{"formula": "Co₈GaNiTa₂", "sg": "P3m1", "xc": "TM", "total magnetic moment per atom [Bohr magnetons per atom]": 0.56}
{"formula": "BeMnTe₂", "sg": "I-42d", "xc": "TASK", "total magnetic moment per atom [Bohr magnetons per atom]": 0.00}
{"formula": "L12 MnPt3", "sg": "Pm-3m", "case": "spins up-up-down-down", "xc": "AM05", "total magnetic moment per atom [Bohr magnetons per atom]": 0.00, "measured": "MnPt3 (Pm-3m): net moment 1.01 μB/atom (give or take 0.08, on a bulk sample)"}
{"formula": "rock-salt NiO", "case": "spin-polarized, FM", "xc": "HSEsol", "total magnetic moment per atom [Bohr magnetons per atom]": 1.00}
{"formula": "Cu₄Ni₃Pt", "sg": "P2/m", "xc": "GGA-PBEsol", "total magnetic moment per atom [Bohr magnetons per atom]": 0.02}
{"formula": "MnCoTiSi2", "sg": "I-4m2", "xc": "HSE", "total magnetic moment per atom [Bohr magnetons per atom]": 0.94}
{"formula": "BCo₂Fe", "sg": "Pnma", "case": "biaxial ε∥ = +1.2%, (010) plane", "xc": "GGA-PBEsol", "total magnetic moment per atom [Bohr magnetons per atom]": 1.12}
{"formula": "Cl₆CrInSn", "sg": "P3", "case": "applied [1-100]–[11-20] shear of +1.5%", "xc": "rVV10", "total magnetic moment per atom [Bohr magnetons per atom]": 0.33}
{"formula": "B₃C₂Gd₂", "sg": "Cmmm", "case": "+1.5% [001] uniaxial strain, lateral dimensions fixed", "xc": "PBEsol+U", "total magnetic moment per atom [Bohr magnetons per atom]": 2.06}
{"formula": "MnPd", "sg": "P4/mmm", "xc": "HSE", "remark": "not the ground state", "total magnetic moment per atom [Bohr magnetons per atom]": 2.42}
{"formula": "BiCrS₂", "sg": "R-3m", "xc": "r²SCAN", "total magnetic moment per atom [Bohr magnetons per atom]": 0.00}
{"formula": "NpCuPO", "sg": "P4/nmm", "case": "+2.4% uniaxial strain along [001]", "xc": "PBEsol+SOC", "total magnetic moment per atom [Bohr magnetons per atom]": 0.67}
{"formula": "Te₄V₃", "sg": "C2/m", "xc": "GGA-PBEsol", "total magnetic moment per atom [Bohr magnetons per atom]": 0.29}
{"formula": "O₆RuScSr₂", "sg": "C2/m", "xc": "MGGAC", "total magnetic moment per atom [Bohr magnetons per atom]": 0.30}
{"formula": "Co₃IrNi", "sg": "Imm2", "case": "biaxial ε∥ = +2%, (010) plane", "xc": "SOGGA", "total magnetic moment per atom [Bohr magnetons per atom]": 0.00}
{"formula": "Co₃SiU₂", "sg": "P6₃/mmc", "case": "+3.6% (0001) biaxial strain, out-of-plane dimension fixed", "xc": "r²SCAN", "total magnetic moment per atom [Bohr magnetons per atom]": 0.43}